Relaxed structures from a DFT study of Fe on C's site in Si2CN4 (Aea2)

They can include metastable forms and reference structures, such as a clean host or a free molecule. Learned potentials proposed many of the starting structures, and made any amorphous part.

A periodic cell (C11FeN48Si24, charge -2, atomic moments summing to 1.9 μB), relaxed in r2SCAN with forces of up to 0.35 eV/Å left:
84
Lattice="10.9346 0 0 5.4673 -6.963 -7.2743 5.4673 6.963 -7.2743" pbc="T T T"
C 16.403 0.001 -14.361
Fe 10.196 0.018 -13.349
C 19.488 0.058 -12.239
N 19.432 -1.187 -11.85
N 13.951 -1.143 -11.856
C 13.698 0.035 -11.885
N 18.792 1.068 -11.825
N 13.478 1.219 -11.83
Si 7.671 -4.147 -9.716
Si 13.172 -4.113 -9.712
Si 10.415 -2.843 -9.733
Si 15.906 -2.816 -9.71
Si 11.471 2.834 -9.729
Si 16.922 2.818 -9.708
Si 8.714 4.114 -9.726
Si 14.227 4.161 -9.701
N 10.78 -1.2 -9.492
N 16.289 -1.19 -9.473
C 10.941 -0.005 -9.538
C 16.403 0.01 -9.478
N 11.112 1.19 -9.518
N 16.487 1.21 -9.399
N 11.655 -3.764 -8.958
N 8.914 -3.208 -8.955
N 14.383 -3.147 -8.958
N 7.514 3.146 -8.961
N 12.981 3.198 -8.971
N 10.236 3.771 -8.963
N 15.731 3.807 -8.952
N 17.111 -3.775 -8.947
Si 11.499 -4.143 -7.288
Si 8.743 -2.848 -7.284
Si 14.202 -2.799 -7.273
Si 7.681 2.783 -7.287
Si 13.143 2.825 -7.294
Si 10.399 4.143 -7.291
Si 5.922 -4.131 -7.248
Si 15.929 4.171 -7.235
N 11.058 -5.764 -7.082
N 13.625 -1.22 -7.057
C 8.287 -0.015 -7.073
C 13.553 -0.018 -7.093
N 8.223 1.188 -7.069
N 13.447 1.179 -7.075
N 10.793 5.767 -7.054
N 8.369 -1.218 -7.015
N 16.058 -5.501 -6.845
N 5.567 5.607 -6.703
N 7.51 -3.794 -6.55
N 15.762 -2.914 -6.554
N 6.148 2.989 -6.562
N 13.012 -3.819 -6.54
N 10.269 -3.185 -6.535
N 11.621 3.182 -6.544
N 14.377 3.712 -6.544
N 8.881 3.799 -6.541
Si 13.15 -4.274 -4.863
Si 7.655 -4.122 -4.874
Si 10.423 -2.83 -4.854
Si 6.045 2.785 -4.867
Si 11.495 2.832 -4.86
Si 8.757 4.18 -4.868
Si 14.246 4.178 -4.885
Si 4.902 -2.775 -4.85
N 10.795 -1.194 -4.612
C 10.954 0.001 -4.639
N 11.108 1.197 -4.618
C 5.488 -0.008 -4.492
N 5.843 1.141 -4.506
N 5.141 -1.159 -4.398
N 11.632 -3.794 -4.111
N 6.161 -3.712 -4.114
N 3.416 -3.246 -4.113
N 8.893 -3.166 -4.115
N 7.538 3.236 -4.11
N 13.006 3.184 -4.119
N 4.792 3.675 -4.1
N 10.264 3.781 -4.115
N 2.853 -1.221 -2.207
N 8.351 -1.175 -2.199
C 2.709 -0.023 -2.221
C 8.227 0.025 -2.219
N 2.58 1.177 -2.198
N 8.074 1.22 -2.213

A periodic cell (C11FeN48Si24, charge -2, atomic moments summing to 3.5 μB), relaxed in r2SCAN with forces of up to 0.31 eV/Å left:
84
Lattice="10.9346 0 0 5.4673 -6.963 -7.2743 5.4673 6.963 -7.2743" pbc="T T T"
C 16.374 0.014 -14.348
Fe 10.199 -0.1 -13.321
C 19.502 0.189 -12.255
N 19.776 -1.078 -12.082
C 13.682 0.043 -11.865
N 13.904 -1.144 -11.826
N 18.648 1.03 -11.787
N 13.485 1.23 -11.814
Si 7.67 -4.126 -9.711
Si 13.165 -4.135 -9.704
Si 15.905 -2.853 -9.686
Si 10.418 -2.847 -9.726
Si 11.441 2.843 -9.727
Si 16.907 2.789 -9.716
Si 8.692 4.118 -9.733
Si 14.199 4.129 -9.702
N 10.787 -1.201 -9.515
N 16.34 -1.236 -9.462
C 10.926 -0.002 -9.549
C 16.441 -0.034 -9.479
N 11.072 1.196 -9.528
N 16.531 1.165 -9.417
N 11.649 -3.777 -8.951
N 8.909 -3.182 -8.95
N 14.372 -3.164 -8.953
N 7.487 3.162 -8.959
N 12.949 3.182 -8.961
N 15.676 3.702 -8.966
N 10.209 3.778 -8.954
N 17.094 -3.839 -8.926
Si 11.485 -4.137 -7.276
Si 8.751 -2.807 -7.279
Si 14.19 -2.806 -7.271
Si 7.671 2.808 -7.284
Si 13.122 2.815 -7.286
Si 15.925 4.12 -7.281
Si 10.379 4.153 -7.286
Si 5.949 -4.169 -7.194
N 11.022 -5.75 -7.061
N 13.58 -1.235 -7.067
C 8.313 0.026 -7.085
C 13.523 -0.031 -7.09
N 8.262 1.23 -7.082
N 13.431 1.169 -7.059
N 8.387 -1.175 -7.028
N 5.561 5.618 -7.045
N 10.779 5.778 -7.046
N 15.742 -2.929 -6.569
N 5.471 -5.559 -6.534
N 13.011 -3.849 -6.538
N 7.529 -3.729 -6.537
N 10.279 -3.145 -6.532
N 6.137 2.963 -6.546
N 11.603 3.192 -6.533
N 14.368 3.694 -6.543
N 8.863 3.827 -6.529
Si 13.107 -4.28 -4.854
Si 7.64 -4.112 -4.878
Si 4.883 -2.803 -4.863
Si 6.037 2.752 -4.855
Si 14.279 4.201 -4.903
Si 10.403 -2.801 -4.845
Si 11.497 2.867 -4.846
Si 8.735 4.183 -4.849
N 10.742 -1.154 -4.596
C 10.979 0.029 -4.612
N 11.219 1.212 -4.578
C 5.458 -0.027 -4.488
N 5.839 1.116 -4.464
N 5.079 -1.169 -4.432
N 11.608 -3.774 -4.108
N 6.159 -3.686 -4.097
N 3.405 -3.289 -4.112
N 8.875 -3.153 -4.117
N 7.529 3.211 -4.101
N 12.986 3.323 -4.097
N 4.794 3.671 -4.096
N 10.24 3.774 -4.1
N 2.854 -1.204 -2.256
C 2.733 -0.004 -2.293
N 2.645 1.201 -2.315
N 8.343 -1.199 -2.169
C 8.222 0 -2.201
N 8.085 1.2 -2.187

A periodic cell (C11FeN48Si24, atomic moments summing to 1.9 μB), relaxed in r2SCAN with forces of up to 0.32 eV/Å left:
84
Lattice="10.9346 0 0 5.4673 -6.963 -7.2743 5.4673 6.963 -7.2743" pbc="T T T"
C 16.361 0.021 -14.319
Fe 10.423 -0.167 -13.452
N 19.799 -1.024 -12.232
C 19.211 0.045 -12.001
C 13.682 0.023 -11.856
N 13.85 -1.171 -11.842
N 18.736 1.121 -11.794
N 13.531 1.219 -11.789
Si 7.685 -4.105 -9.728
Si 13.153 -4.148 -9.701
Si 10.422 -2.825 -9.714
Si 15.887 -2.843 -9.697
Si 11.435 2.841 -9.722
Si 16.923 2.803 -9.724
Si 14.186 4.142 -9.703
Si 8.702 4.153 -9.72
N 10.768 -1.183 -9.509
C 10.906 0.015 -9.517
C 16.442 -0.03 -9.498
N 11.027 1.215 -9.479
N 16.587 1.165 -9.505
N 16.314 -1.229 -9.44
N 8.906 -3.164 -8.953
N 14.365 -3.173 -8.95
N 7.496 3.179 -8.963
N 12.95 3.18 -8.971
N 15.684 3.71 -8.968
N 10.221 3.813 -8.962
N 11.639 -3.774 -8.947
N 17.098 -3.831 -8.949
Si 11.46 -4.136 -7.275
Si 8.736 -2.812 -7.276
Si 14.19 -2.81 -7.277
Si 7.692 2.783 -7.295
Si 13.108 2.801 -7.303
Si 15.918 4.006 -7.293
Si 10.379 4.165 -7.285
Si 5.982 -4.135 -7.248
C 8.268 -0.005 -7.073
C 13.567 -0.028 -7.067
N 8.248 1.199 -7.107
N 13.443 1.168 -7.069
N 11.019 -5.743 -7.01
N 8.299 -1.208 -6.985
N 13.672 -1.228 -7.005
N 5.676 5.509 -6.981
N 10.77 5.786 -7.011
N 5.403 -5.603 -6.651
N 15.733 -3.047 -6.555
N 14.372 3.7 -6.557
N 7.534 -3.806 -6.544
N 13.001 -3.844 -6.535
N 10.266 -3.128 -6.535
N 6.149 2.951 -6.536
N 11.609 3.201 -6.543
N 8.862 3.809 -6.536
Si 7.66 -4.138 -4.859
Si 13.079 -4.144 -4.853
Si 4.906 -2.815 -4.857
Si 10.377 -2.752 -4.857
Si 11.495 2.882 -4.86
Si 8.728 4.166 -4.857
Si 14.281 4.161 -4.918
Si 6.032 2.747 -4.833
N 10.723 -1.117 -4.596
C 11.003 0.057 -4.605
N 11.298 1.228 -4.561
N 5.162 -1.195 -4.483
C 5.441 -0.025 -4.501
N 5.711 1.146 -4.437
N 6.148 -3.749 -4.114
N 11.592 -3.731 -4.111
N 3.408 -3.261 -4.109
N 8.864 -3.134 -4.117
N 7.531 3.183 -4.102
N 12.977 3.396 -4.101
N 4.802 3.735 -4.112
N 10.238 3.778 -4.104
N 2.66 1.228 -2.367
C 2.741 0.023 -2.318
N 2.839 -1.178 -2.247
C 8.225 -0.001 -2.164
N 8.062 1.193 -2.161
N 8.383 -1.196 -2.105

A periodic cell (C11FeN48Si24, atomic moments summing to 3.5 μB), relaxed in r2SCAN with forces of up to 0.26 eV/Å left:
84
Lattice="10.9346 0 0 5.4673 -6.963 -7.2743 5.4673 6.963 -7.2743" pbc="T T T"
C 16.366 0.02 -14.322
Fe 10.348 -0.143 -13.431
N 19.753 -1.032 -12.205
C 19.175 0.04 -11.965
C 13.674 0.017 -11.863
N 13.845 -1.176 -11.841
N 18.72 1.127 -11.771
N 13.501 1.21 -11.808
Si 7.688 -4.113 -9.727
Si 13.162 -4.147 -9.703
Si 10.427 -2.829 -9.715
Si 15.891 -2.84 -9.702
Si 11.445 2.841 -9.719
Si 16.924 2.807 -9.721
Si 8.705 4.146 -9.713
Si 14.201 4.14 -9.698
N 10.774 -1.185 -9.519
C 10.912 0.014 -9.52
C 16.441 -0.028 -9.5
N 11.033 1.213 -9.486
N 16.584 1.167 -9.509
N 16.315 -1.226 -9.443
N 11.646 -3.776 -8.95
N 17.104 -3.825 -8.954
N 8.91 -3.168 -8.959
N 14.371 -3.172 -8.951
N 7.502 3.165 -8.962
N 12.961 3.178 -8.971
N 15.694 3.711 -8.96
N 10.228 3.81 -8.964
Si 5.976 -4.129 -7.256
Si 11.465 -4.136 -7.278
Si 8.738 -2.825 -7.281
Si 14.195 -2.807 -7.277
Si 7.704 2.772 -7.293
Si 13.122 2.805 -7.302
Si 15.942 4.04 -7.282
Si 10.388 4.162 -7.288
C 8.274 -0.018 -7.074
C 13.572 -0.026 -7.065
N 8.261 1.187 -7.104
N 13.452 1.171 -7.065
N 11.024 -5.744 -7.013
N 8.3 -1.222 -6.989
N 13.668 -1.227 -7.006
N 5.659 5.546 -6.982
N 10.776 5.784 -7.014
N 5.268 -5.558 -6.718
N 15.744 -3.018 -6.553
N 14.38 3.714 -6.559
N 7.534 -3.817 -6.547
N 13.005 -3.844 -6.533
N 10.268 -3.134 -6.533
N 6.16 2.944 -6.546
N 11.62 3.203 -6.541
N 8.874 3.803 -6.535
Si 7.662 -4.135 -4.861
Si 4.913 -2.807 -4.854
Si 10.381 -2.757 -4.855
Si 11.497 2.877 -4.86
Si 14.282 4.149 -4.915
Si 8.731 4.16 -4.858
Si 13.087 -4.136 -4.85
Si 6.036 2.749 -4.845
N 10.716 -1.12 -4.601
C 10.994 0.054 -4.611
N 11.284 1.225 -4.565
N 5.159 -1.188 -4.468
C 5.442 -0.02 -4.49
N 5.717 1.151 -4.428
N 6.151 -3.752 -4.114
N 11.601 -3.727 -4.109
N 3.417 -3.26 -4.105
N 8.869 -3.14 -4.115
N 7.532 3.18 -4.104
N 12.985 3.372 -4.104
N 4.811 3.742 -4.115
N 10.244 3.784 -4.11
N 2.657 1.22 -2.351
C 2.74 0.015 -2.312
N 2.839 -1.186 -2.248
C 8.233 -0.002 -2.168
N 8.069 1.192 -2.168
N 8.392 -1.197 -2.099

A periodic cell (C11FeN48Si24, charge +2, atomic moments summing to 2 μB), relaxed in r2SCAN with forces of up to 0.16 eV/Å left:
84
Lattice="10.9346 0 0 5.4673 -6.963 -7.2743 5.4673 6.963 -7.2743" pbc="T T T"
C 16.352 0.036 -14.282
Fe 10.528 -0.199 -13.357
N 19.909 -0.936 -12.327
C 19.274 0.119 -12.045
C 13.649 -0.002 -11.853
N 13.749 -1.205 -11.847
N 13.508 1.197 -11.805
N 18.789 1.175 -11.823
Si 13.128 -4.185 -9.691
Si 7.693 -4.093 -9.731
Si 15.862 -2.864 -9.693
Si 10.422 -2.804 -9.686
Si 11.414 2.846 -9.7
Si 16.944 2.758 -9.743
Si 14.179 4.131 -9.7
Si 8.69 4.182 -9.702
N 16.673 1.107 -9.566
N 10.792 -1.172 -9.473
C 16.46 -0.075 -9.49
C 10.902 0.029 -9.466
N 16.269 -1.26 -9.363
N 10.996 1.231 -9.426
N 17.085 -3.866 -8.95
N 8.892 -3.14 -8.951
N 7.494 3.174 -8.959
N 12.935 3.195 -8.968
N 15.669 3.612 -8.976
N 10.213 3.847 -8.962
N 11.619 -3.79 -8.945
N 14.352 -3.223 -8.948
Si 6.006 -4.105 -7.257
Si 11.434 -4.128 -7.268
Si 8.73 -2.815 -7.273
Si 14.168 -2.82 -7.297
Si 7.719 2.783 -7.296
Si 13.068 2.801 -7.307
Si 15.859 3.867 -7.327
Si 10.375 4.188 -7.282
C 13.62 -0.013 -7.065
N 13.439 1.177 -7.065
N 11.02 -5.73 -6.96
N 8.261 -1.226 -6.964
N 13.791 -1.205 -7.012
C 8.202 -0.025 -7.035
N 8.147 1.179 -7.049
N 5.504 5.483 -6.981
N 10.756 5.801 -6.977
N 5.38 -5.617 -6.593
N 7.528 -3.829 -6.527
N 12.977 -3.811 -6.532
N 10.252 -3.11 -6.525
N 15.698 -3.136 -6.536
N 6.171 3.026 -6.519
N 11.595 3.213 -6.535
N 14.355 3.698 -6.542
N 8.862 3.812 -6.528
Si 13.072 -4.07 -4.855
Si 10.369 -2.725 -4.85
Si 11.481 2.897 -4.853
Si 14.283 4.186 -4.901
Si 7.665 -4.144 -4.832
Si 4.92 -2.825 -4.836
Si 6.012 2.764 -4.81
Si 8.709 4.14 -4.843
N 5.279 -1.211 -4.557
N 10.701 -1.091 -4.583
C 5.434 -0.019 -4.567
C 10.999 0.079 -4.587
N 5.58 1.175 -4.512
N 11.311 1.246 -4.534
N 6.131 -3.803 -4.109
N 11.585 -3.717 -4.108
N 3.404 -3.208 -4.101
N 8.852 -3.118 -4.112
N 7.522 3.134 -4.094
N 12.964 3.45 -4.093
N 4.814 3.804 -4.105
N 10.226 3.795 -4.1
N 2.686 1.248 -2.389
C 2.739 0.043 -2.319
N 2.796 -1.16 -2.212
C 8.252 -0.032 -2.117
N 7.989 1.142 -2.149
N 8.533 -1.204 -2

A periodic cell (C11FeN48Si24, charge -4, atomic moments summing to 2 μB), relaxed in r2SCAN with forces of up to 0.18 eV/Å left:
84
Lattice="10.9346 0 0 5.4673 -6.963 -7.2743 5.4673 6.963 -7.2743" pbc="T T T"
C 16.409 -0.004 -14.431
Fe 10.474 0.087 -12.618
C 19.581 -0.122 -12.026
N 14.018 -1.043 -11.872
C 13.766 0.141 -11.904
N 18.884 0.99 -11.864
N 13.593 1.332 -11.87
N 19.081 -1.324 -11.813
C 10.793 -0.05 -10.543
N 11.004 1.145 -10.008
Si 10.415 -2.756 -9.829
N 10.793 -1.149 -9.813
Si 11.432 2.713 -9.846
Si 7.686 -4.169 -9.68
Si 13.144 -4.071 -9.727
Si 15.919 -2.82 -9.665
Si 16.897 2.855 -9.663
Si 8.738 4.076 -9.737
Si 14.195 4.166 -9.658
N 16.286 -1.177 -9.397
C 16.38 0.027 -9.426
N 16.436 1.235 -9.362
N 11.646 -3.711 -8.968
N 8.926 -3.18 -8.972
N 12.955 3.13 -9.001
N 7.503 3.168 -8.951
N 10.239 3.689 -8.975
N 17.097 -3.833 -8.919
N 14.381 -3.164 -8.949
N 15.731 3.901 -8.896
Si 11.501 -4.135 -7.311
Si 8.799 -2.786 -7.315
Si 14.186 -2.838 -7.262
Si 7.689 2.833 -7.277
Si 13.081 2.769 -7.321
Si 10.396 4.126 -7.325
Si 5.965 -4.177 -7.169
N 11.037 -5.765 -7.149
N 13.548 -1.283 -7.052
C 13.439 -0.086 -7.1
C 8.41 0.066 -7.093
N 13.297 1.107 -7.076
N 8.297 1.266 -7.058
Si 15.876 4.219 -7.11
N 10.821 5.759 -7.15
N 8.544 -1.129 -7.047
N 15.748 -2.93 -6.572
N 6.148 2.998 -6.578
N 5.506 -5.564 -6.45
N 13.021 -3.894 -6.534
N 7.548 -3.648 -6.545
N 10.295 -3.185 -6.518
N 11.58 3.167 -6.534
N 14.32 3.624 -6.548
N 8.871 3.878 -6.535
N 5.311 5.525 -6.197
Si 7.68 -4.008 -4.883
Si 4.887 -2.732 -4.872
Si 6.05 2.778 -4.88
Si 14.197 4.111 -4.877
Si 8.764 4.263 -4.854
Si 13.183 -4.377 -4.845
Si 10.475 -2.84 -4.837
Si 11.457 2.825 -4.846
N 10.911 -1.207 -4.602
C 5.503 0.014 -4.562
C 10.934 0 -4.635
N 6.057 1.087 -4.573
N 10.95 1.207 -4.613
N 4.954 -1.061 -4.495
N 11.651 -3.837 -4.084
N 6.235 -3.487 -4.12
N 3.42 -3.265 -4.126
N 8.944 -3.1 -4.079
N 12.972 3.056 -4.097
N 7.525 3.318 -4.117
N 4.708 3.467 -4.101
N 10.265 3.822 -4.087
N 2.903 -1.245 -2.183
N 8.268 -1.165 -2.152
C 2.751 -0.046 -2.175
C 8.172 0.039 -2.211
N 8.051 1.24 -2.241
N 2.612 1.151 -2.116

A periodic cell (C11FeN48Si24, charge -4, atomic moments summing to 3.7 μB), relaxed in r2SCAN with forces of up to 0.40 eV/Å left:
84
Lattice="10.9346 0 0 5.4673 -6.963 -7.2743 5.4673 6.963 -7.2743" pbc="T T T"
C 16.403 0.005 -14.417
Fe 10.551 0.037 -12.604
C 19.513 -0.104 -12.018
N 13.999 -1.06 -11.854
C 13.761 0.127 -11.894
N 18.804 0.981 -11.886
N 13.579 1.317 -11.868
N 19.097 -1.326 -11.835
C 10.819 0.014 -10.39
Si 10.42 -2.732 -9.814
N 11.068 1.148 -9.754
Si 11.437 2.743 -9.805
Si 7.686 -4.166 -9.676
Si 13.146 -4.082 -9.732
Si 15.918 -2.839 -9.667
N 10.78 -1.129 -9.724
Si 16.905 2.831 -9.683
Si 8.73 4.083 -9.742
Si 14.194 4.153 -9.681
N 16.304 -1.202 -9.409
C 16.408 0 -9.443
N 16.482 1.205 -9.385
N 11.645 -3.719 -8.979
N 8.924 -3.171 -8.98
N 14.378 -3.167 -8.954
N 7.504 3.163 -8.958
N 12.952 3.162 -8.987
N 10.233 3.736 -8.972
N 17.096 -3.844 -8.917
N 15.718 3.839 -8.933
Si 11.5 -4.132 -7.321
Si 8.813 -2.764 -7.323
Si 14.183 -2.833 -7.269
Si 7.688 2.839 -7.28
Si 13.075 2.765 -7.32
Si 10.391 4.139 -7.316
Si 5.981 -4.162 -7.154
Si 15.869 4.177 -7.172
N 11.026 -5.757 -7.147
N 13.522 -1.289 -7.06
N 8.56 -1.109 -7.055
C 13.417 -0.09 -7.111
C 8.432 0.085 -7.099
N 13.283 1.102 -7.087
N 8.321 1.284 -7.058
N 10.822 5.767 -7.117
N 7.559 -3.611 -6.551
N 15.744 -2.911 -6.586
N 6.147 2.982 -6.576
N 13.025 -3.906 -6.545
N 10.306 -3.171 -6.531
N 11.579 3.175 -6.531
N 14.325 3.598 -6.54
N 8.863 3.892 -6.535
N 5.26 5.594 -6.463
N 5.593 -5.507 -6.349
Si 13.167 -4.364 -4.858
Si 7.651 -4.027 -4.9
Si 4.882 -2.755 -4.879
Si 6.047 2.766 -4.881
Si 14.201 4.095 -4.885
Si 8.763 4.251 -4.851
Si 10.459 -2.843 -4.847
Si 11.459 2.82 -4.847
N 10.895 -1.212 -4.591
C 10.933 -0.006 -4.631
N 10.965 1.2 -4.611
N 4.949 -1.082 -4.494
C 5.479 0.002 -4.547
N 6.013 1.086 -4.541
N 11.644 -3.838 -4.1
N 6.218 -3.506 -4.105
N 3.417 -3.291 -4.127
N 8.929 -3.119 -4.1
N 12.975 3.061 -4.095
N 7.527 3.296 -4.125
N 4.735 3.531 -4.115
N 10.264 3.81 -4.088
N 2.871 -1.242 -2.218
N 8.3 -1.168 -2.179
C 2.742 -0.042 -2.195
C 8.194 0.034 -2.226
N 8.066 1.236 -2.245
N 2.628 1.158 -2.126

A periodic cell (C11FeN48Si24, charge -3, atomic moments summing to 1.1 μB), relaxed in r2SCAN with forces of up to 0.29 eV/Å left:
84
Lattice="10.9346 0 0 5.4673 -6.963 -7.2743 5.4673 6.963 -7.2743" pbc="T T T"
C 16.403 0.004 -14.427
Fe 10.468 -0.001 -12.731
C 19.566 -0.044 -12.097
N 14.01 -1.06 -11.862
C 13.765 0.124 -11.888
N 18.829 1.01 -11.898
N 19.225 -1.282 -11.84
N 13.585 1.315 -11.846
C 10.847 -0.004 -10.443
N 11.055 1.158 -9.906
Si 10.4 -2.764 -9.823
N 10.782 -1.151 -9.84
Si 11.45 2.756 -9.821
Si 7.67 -4.183 -9.67
Si 13.135 -4.069 -9.723
Si 15.914 -2.842 -9.656
Si 16.903 2.829 -9.673
Si 8.733 4.07 -9.735
Si 14.2 4.178 -9.669
N 16.34 -1.211 -9.399
C 16.411 -0.004 -9.433
N 16.456 1.205 -9.378
N 11.63 -3.7 -8.972
N 8.904 -3.175 -8.976
N 7.505 3.152 -8.952
N 12.963 3.158 -8.99
N 10.237 3.7 -8.969
N 17.069 -3.895 -8.9
N 14.369 -3.153 -8.948
N 15.733 3.877 -8.914
Si 11.481 -4.126 -7.314
Si 8.761 -2.807 -7.309
Si 14.179 -2.819 -7.265
Si 7.688 2.82 -7.275
Si 13.103 2.8 -7.311
Si 10.399 4.133 -7.317
N 11.033 -5.758 -7.152
Si 15.896 4.203 -7.162
Si 5.937 -4.214 -7.148
C 8.347 0.037 -7.072
C 13.499 -0.046 -7.082
N 13.362 1.148 -7.055
N 10.817 5.766 -7.137
N 8.463 -1.161 -7.023
N 13.612 -1.243 -7.038
N 8.248 1.237 -7.044
N 15.738 -2.967 -6.57
N 6.145 3.009 -6.569
N 12.998 -3.857 -6.539
N 7.53 -3.726 -6.548
N 10.268 -3.18 -6.525
N 11.596 3.18 -6.529
N 14.336 3.687 -6.546
N 8.877 3.856 -6.531
N 5.452 5.597 -6.399
N 5.394 -5.557 -6.345
Si 13.156 -4.339 -4.859
Si 7.681 -4.03 -4.872
Si 4.882 -2.747 -4.87
Si 6.049 2.766 -4.875
Si 14.187 4.107 -4.869
Si 8.762 4.248 -4.851
Si 10.462 -2.832 -4.846
Si 11.451 2.825 -4.847
N 10.915 -1.208 -4.612
C 5.488 0.006 -4.559
C 10.945 -0.002 -4.642
N 6.025 1.087 -4.551
N 10.973 1.204 -4.616
N 4.956 -1.077 -4.51
N 11.633 -3.835 -4.09
N 6.224 -3.516 -4.121
N 3.417 -3.282 -4.123
N 8.931 -3.095 -4.089
N 12.959 3.099 -4.084
N 7.52 3.308 -4.115
N 4.718 3.515 -4.123
N 10.26 3.81 -4.079
N 2.898 -1.251 -2.191
C 2.753 -0.053 -2.188
C 8.183 0.049 -2.2
N 8.046 1.248 -2.224
N 8.301 -1.153 -2.139
N 2.622 1.147 -2.136

A periodic cell (C11FeN48Si24, charge -3, atomic moments summing to 2.8 μB), relaxed in r2SCAN with forces of up to 0.52 eV/Å left:
84
Lattice="10.9346 0 0 5.4673 -6.963 -7.2743 5.4673 6.963 -7.2743" pbc="T T T"
C 16.417 -0.013 -14.361
Fe 10.168 0.115 -13.452
C 19.541 -0.087 -12.234
N 13.971 -1.126 -11.884
C 13.695 0.045 -11.905
N 18.998 1.054 -11.841
N 13.461 1.226 -11.84
N 19.154 -1.254 -11.75
Si 7.677 -4.123 -9.715
Si 13.183 -4.101 -9.719
Si 10.426 -2.852 -9.739
Si 15.904 -2.761 -9.727
Si 11.478 2.835 -9.734
Si 16.93 2.864 -9.687
Si 8.724 4.134 -9.724
Si 14.232 4.17 -9.684
C 10.952 -0.006 -9.559
N 10.789 -1.2 -9.52
N 16.155 -1.109 -9.501
C 16.327 0.08 -9.48
N 11.133 1.189 -9.523
N 16.442 1.276 -9.372
N 17.16 -3.619 -8.968
N 14.397 -3.15 -8.962
N 7.528 3.167 -8.955
N 12.988 3.189 -8.968
N 10.243 3.767 -8.962
N 11.674 -3.758 -8.95
N 8.946 -3.225 -8.948
N 15.753 3.887 -8.935
Si 11.522 -4.15 -7.282
Si 5.915 -4.105 -7.296
Si 8.749 -2.861 -7.285
Si 14.209 -2.827 -7.269
Si 7.684 2.774 -7.29
Si 13.14 2.803 -7.291
Si 10.399 4.128 -7.289
N 16.07 -5.518 -7.221
Si 15.931 4.183 -7.17
N 11.089 -5.78 -7.092
N 13.583 -1.255 -7.074
C 13.514 -0.053 -7.113
C 8.338 -0.014 -7.099
N 13.401 1.144 -7.101
N 8.288 1.191 -7.109
N 10.783 5.757 -7.051
N 8.412 -1.216 -7.027
N 6.148 2.926 -6.574
N 13.03 -3.852 -6.524
N 7.507 -3.777 -6.54
N 10.274 -3.211 -6.529
N 15.764 -2.888 -6.538
N 11.613 3.161 -6.546
N 14.371 3.672 -6.535
N 8.876 3.8 -6.543
N 5.485 5.513 -6.372
Si 7.658 -4.107 -4.872
Si 10.45 -2.857 -4.852
Si 6.044 2.796 -4.87
Si 11.495 2.816 -4.858
Si 8.763 4.192 -4.875
Si 14.22 4.176 -4.879
Si 13.203 -4.33 -4.843
Si 4.904 -2.749 -4.841
N 10.805 -1.211 -4.612
C 10.932 -0.011 -4.636
N 11.049 1.189 -4.617
C 5.513 0.002 -4.452
N 5.887 1.144 -4.481
N 5.15 -1.144 -4.341
N 11.656 -3.821 -4.105
N 6.163 -3.7 -4.115
N 3.414 -3.212 -4.112
N 8.92 -3.181 -4.098
N 13.018 3.096 -4.132
N 7.537 3.266 -4.112
N 4.77 3.64 -4.088
N 10.275 3.797 -4.124
N 8.078 1.226 -2.253
N 2.865 -1.204 -2.159
N 8.306 -1.173 -2.224
C 2.689 -0.007 -2.173
C 8.216 0.031 -2.242
N 2.526 1.187 -2.144

A periodic cell (C11FeN48Si24, charge -1, atomic moments summing to 1.1 μB), relaxed in r2SCAN with forces of up to 0.30 eV/Å left:
84
Lattice="10.9346 0 0 5.4673 -6.963 -7.2743 5.4673 6.963 -7.2743" pbc="T T T"
C 16.365 0.021 -14.338
Fe 10.281 -0.057 -13.331
C 19.545 0.159 -12.33
N 19.875 -1.084 -12.16
C 13.69 0.045 -11.857
N 18.725 1.025 -11.882
N 13.877 -1.146 -11.822
N 13.523 1.238 -11.813
Si 7.678 -4.118 -9.711
Si 13.16 -4.141 -9.701
Si 10.419 -2.841 -9.72
Si 15.896 -2.848 -9.686
Si 11.43 2.837 -9.728
Si 16.918 2.785 -9.718
Si 8.694 4.129 -9.734
Si 14.185 4.137 -9.699
N 10.798 -1.202 -9.508
C 10.914 -0.001 -9.547
C 16.454 -0.039 -9.465
N 11.033 1.2 -9.531
N 16.341 -1.24 -9.435
N 16.565 1.159 -9.417
N 11.642 -3.784 -8.953
N 7.488 3.178 -8.955
N 12.942 3.176 -8.966
N 15.678 3.707 -8.967
N 10.21 3.792 -8.957
N 17.091 -3.846 -8.925
N 8.904 -3.167 -8.946
N 14.37 -3.17 -8.948
Si 11.467 -4.139 -7.279
Si 8.757 -2.79 -7.274
Si 14.179 -2.821 -7.271
Si 7.676 2.825 -7.283
Si 13.091 2.79 -7.294
Si 15.86 4.055 -7.283
Si 10.38 4.166 -7.285
Si 5.979 -4.127 -7.211
C 8.278 0.032 -7.058
C 13.528 -0.046 -7.079
N 13.384 1.147 -7.085
N 8.205 1.235 -7.051
N 10.982 -5.741 -7.044
N 8.367 -1.169 -7.005
N 13.643 -1.243 -7.017
N 5.406 5.631 -7.023
N 10.798 5.782 -7.035
N 15.727 -3.015 -6.551
N 5.498 -5.586 -6.546
N 12.996 -3.851 -6.543
N 7.536 -3.741 -6.534
N 10.279 -3.13 -6.529
N 6.145 3.05 -6.534
N 11.59 3.187 -6.533
N 14.345 3.656 -6.532
N 8.86 3.842 -6.53
Si 13.108 -4.273 -4.867
Si 7.659 -4.111 -4.863
Si 14.277 4.182 -4.897
Si 4.883 -2.809 -4.849
Si 10.41 -2.79 -4.842
Si 6.041 2.759 -4.844
Si 11.491 2.869 -4.845
Si 8.735 4.186 -4.846
N 10.775 -1.155 -4.574
C 11.001 0.031 -4.593
N 11.238 1.216 -4.557
N 5.09 -1.173 -4.469
C 5.46 -0.03 -4.535
N 5.834 1.115 -4.53
N 11.606 -3.795 -4.113
N 6.159 -3.705 -4.106
N 3.4 -3.292 -4.112
N 8.878 -3.136 -4.112
N 7.531 3.209 -4.098
N 12.975 3.351 -4.089
N 4.788 3.662 -4.09
N 10.239 3.779 -4.096
N 2.842 -1.195 -2.259
C 2.738 0.007 -2.302
N 2.654 1.212 -2.32
C 8.221 -0.001 -2.182
N 8.086 1.198 -2.183
N 8.347 -1.2 -2.133
